First-principles data

At the PET-OMat-S (machine-learned potential) level, In7P2As3Sb2 in R3m, No. 160 shows a lowest optical phonon at the zone centre (negative if imaginary) of 21.26 cm⁻¹.

At the HSEsol level, CuAt in F-43m, No. 216 (remark: without LO-TO splitting) shows a highest zone-center phonon frequency of 127 cm-1.

At the DFT (PBEsol) level, Na3TaSe4 in I-42m, No. 121 (pressurized to 1.5 GPa) shows a calculated band gap of 2.22 eV.

According to DFT (PBEsol), Sr2Au in Pnnm, No. 58 ((010) in-plane biaxial strain of +2.4%, no out-of-plane cell relaxation) has a lowest optical phonon at the zone centre (negative if imaginary) of 26.59 cm⁻¹.

According to DFT (LDA), NiGa2Se4 in I-4, No. 82 has a net magnetic moment of 0.18 μB/atom.

According to DFT (LDA), α-O in C2/m, No. 12 has a volume of 14.7 Å³/atom.

At the hybrid DFT (HSE06) level, tetragonal zircon BiVO4 in I41/amd, No. 141 (under uniaxial strain of -0.8% in the [100] direction) shows a volume of 14.2 Å³/atom. Experimentally, unstrained BiVO4 (I41/amd) has a volume of 14.63 Å³/atom (diffraction).

At the DFT (PBEsol) level, YLa in P-3m1, No. 164 shows a resistivity times mean free path, ρλ (along c) of 9.658 10⁻¹⁶ Ω m², a Poisson's ratio (Hill average) of 0.287, a longitudinal speed of sound in a polycrystal of 3.109 km/s, a transverse speed of sound in a polycrystal of 1.698 km/s and an elastic Debye temperature of 176.1 K.

According to DFT (LDA), Al4AsP3 in P3m1, No. 156 has a transverse speed of sound in a polycrystal of 3.985 km/s and an elastic Debye temperature of 482.2 K.

According to DFT (PBEsol), Na4ZnAs2 in R-3m, No. 166 has an elastic Debye temperature of 220.9 K.

At the DFT (r2SCAN) level, Sc5P4As in Immm, No. 71 shows a density of states within about 0.4 eV of the Fermi level of 0.115 states/eV per atom and a highest zone-centre vibration of the computed cell of 344.0 cm⁻¹.

According to r²SCAN+D3(BJ), β-TiBr3 in P63/mcm, No. 193 (pressurized to 2 GPa) (remark: doubtful: the k-mesh, or the interpolation on it, may be too coarse) has a density of states within about 0.2 eV of the Fermi level of 0.673 states/eV per atom, a spin polarisation near the Fermi level of 57.67 % and a largest spin moment on one atom of 0.143 μB.

At the DFT (LDA) level, NbSiAs in P4/nmm shows a density of states within about 0.2 eV of the Fermi level of 0.194 states/eV per atom.

At the LAK level, Pd4Se in P-421c, No. 114 (under uniaxial strain of +1.2% in the [001] direction) shows a density of states within about 0.2 eV of the Fermi level of 0.461 states/eV per atom.

According to DFT (r2SCAN), Nb5Mo in Cmmm, No. 65 (under uniaxial strain of -3.6% in the [010] direction) has a lowest optical phonon at the zone centre (negative if imaginary) of 128.3 cm⁻¹.

At the DFT (r2SCAN) level, Cd3Al3Bi3SeS2 in Cm, No. 8 (lattice parameters set to Cd3Ga3Bi3SeS2 values) shows a mean distance to the nearest neighbour of 2.507 Å and a mean distance from the Al site to its first shell of neighbours of 2.519 Å.

According to DFT (r2SCAN), MnSnAl in P42/mmc, No. 131 (lattice parameters set to MnGaAl values) (remark: doubtful; without LO-TO splitting) has a highest zone-center phonon frequency of 401 cm-1.

At the DFT (PBEsol) level, IrCuAl2 in Cmme, No. 67 shows a density of states within about 0.4 eV of the Fermi level of 0.089 states/eV per atom.

According to WC, HgZnCd2Te4 in Pmm2, No. 25 has a calculated band gap of 0.20 eV.

At the hybrid DFT (HSE06) level, MgMoSe4 in P2/c shows a formation energy of -0.45 eV/atom.

According to TASK, BaSrMgB2S6 in Cm has a mean electron effective mass of 0.87 m_e.

According to DFT (r2SCAN), LaLuNb2O8 in Cm, No. 8 has a calculated band gap of 3.31 eV.

At the DFT (PBEsol) level, HfTa2CN2 in Immm, No. 71 shows an electron-phonon coupling constant λ of 1.037 and an electrons' mean free path at 300 K of 3.369 nm.

According to DFT (r2SCAN), AsTe2 in C2/m has a lattice constant a of 15.11 Å, a lattice constant b of 4.019 Å, a lattice constant c of 6.267 Å, a density of 6.143 g/cm³, a mean distance to the nearest neighbour of 2.693 Å and a β of the conventional cell of 110.3 °.